First-principles data

wurtzite GaN (P63mc), +2.4% biaxial strain in the (11-20) plane; GFN1-xTB (tight binding); volume per atom 13.4 Å³/atom [experimental value: unstrained GaN (P63mc): volume 11.52 Å³/atom (diffraction)]
Mg3S2Se (#71); PBEsol; volume per atom 18.3 Å³/atom
Be3PbS2Se2 (#160); PBEsol; volume per atom 18.9 Å³/atom
β-silicon tetrabromide, uniaxially strained by +0.75% along [001]; r2SCAN+D3(BJ); volume per atom 33.5 Å³/atom [experimental value: unstrained SiBr4 (P21/c): volume 33.91 Å³/atom (147 K, diffraction)]
cubic perovskite potassium cadmium fluoride; r²SCAN; volume per atom 16.9 Å³/atom [experimental value: KCdF3 (Pnma): volume 16.13 Å³/atom (diffraction)]
Sr2TiMoO6 (I4/m), -1% biaxial strain in the (110) plane; MACE-MPA-0 (machine-learned potential); volume per atom 12.7 Å³/atom
InGa6Sb7 (Imm2), +0.75% uniaxial strain along [010]; PBEsol; volume per atom 29.5 Å³/atom
Mn6PtNiN2 (P4/mmm), -2.4% biaxial strain in the (001) plane; r2SCAN+rVV10; volume per atom 9.7 Å³/atom
Pb3Se2Te (#15); PET-OMat-S (machine-learned potential); volume per atom 31.8 Å³/atom
Sn3GeO4 (#8); rev-vdW-DF2; volume per atom 17.2 Å³/atom
Ga7AlN8 (#156), ε_biax = -2% in the (0001) plane; GFN1-xTB (tight binding); volume per atom 12.5 Å³/atom
SrAl2TiO6 (#121); PBEsol; volume per atom 9.8 Å³/atom